Computed values

formula & space group & system & theory & calculated E$_{gap}$ [eV] & measured \\
\hline
CaCl2 & Fm-3m & - & r²SCAN+D3(BJ) & 5.35 & CaCl2 (Pnnm): band gap = 10.5 eV (single crystal, XPS and quantum yield) \\
Pd-Pt compound Pd$_5$Pt$_3$ & I4/mmm, tetragonal & - & SCAN & 0.00 & - \\
Pb$_2$SSe & P4/mmm, tetragonal & (110) face, 12.0 Å thick film & PBEsol & 0.97 & bulk PbS0.5Se0.5 (alloy, Fm-3m): band gap = 0.33 eV (300 K) \\
PbSnSTe & R3m, rhombohedral & (11$\bar{2}$0) face, 11.0 Å thick film & HSEsol & 0.85 & - \\
hexagonal diamond Si & P63/mmc & - & rSCAN & 0.61 & band gap = 1.2 eV (4-layer polytype, optical transmission) \\
Al7P3Sb4 & C2 & - & HSE06@PBE & 1.76 & - \\
wurtzite CdTe & P63mc & (10-10) surface, 11.8 Å film & HSE06@PBE & 2.02 & CdTe (P63mc): band gap = 1.47 eV (film, UV-Vis absorption) \\
GaAl$_2$N$_3$ (gallium aluminum nitride) & Pm, monoclinic & - & HSE06@PBE & 4.32 & GaAl2N3 (alloy, P63mc): band gap = 4.87 eV (film, optical transmittance and reflectance) \\
Bi$_2$Te$_3$ (bismuth telluride) & R$\bar{3}$m, rhombohedral & nanosheet, layer number N = 1 & LDA (VWN) & 0.97 & Bi2Te3 (rhombohedral tetradymite, R-3m): band gap = 0.14 eV (film, 10 layers, 300 K, ARPES) \\
HfO$_2$ (hafnium oxide) & P4$_2$/nmc, tetragonal & - & PBE & 4.69 & HfO2 (phase not stated): band gap = 5.8 eV (approximate value) \\
InP (indium phosphide) & - & (10$\bar{1}$0)-oriented film, ~10 Å thick & LDA & 0.00 & - \\
Cu-Bi compound CuBi & P6$_3$/mmc, hexagonal & - & PBE+D3(BJ) & 0.00 & band gap = 0 eV (NiAs type, a metal, no gap) \\
rocksalt CsI & - & (001) face, 11.4 Å thick film & LDA & 4.14 & bulk CsI (Pm-3m): band gap = 6.2 eV \\
TaNbN$_2$ (tantalum niobium nitride) & Imm2, orthorhombic & - & RPBE & 0.55 & - \\
MgZnO$_2$ (magnesium zinc oxide) & R$\bar{3}$m, rhombohedral & (10$\bar{1}$0) face, 5.3 Å thick film & HSE06@PBE & 2.66 & MgZnO2 (alloy, P63mc): band gap = 4.5 eV (film) \\
Ga2TeSe & P3m1 & - & r²SCAN+D3(BJ) & 0.68 & GaTe0.5Se0.5 (alloy, monoclinic, C2/m): band gap = 1.8 eV (nanostructure, photoluminescence) \\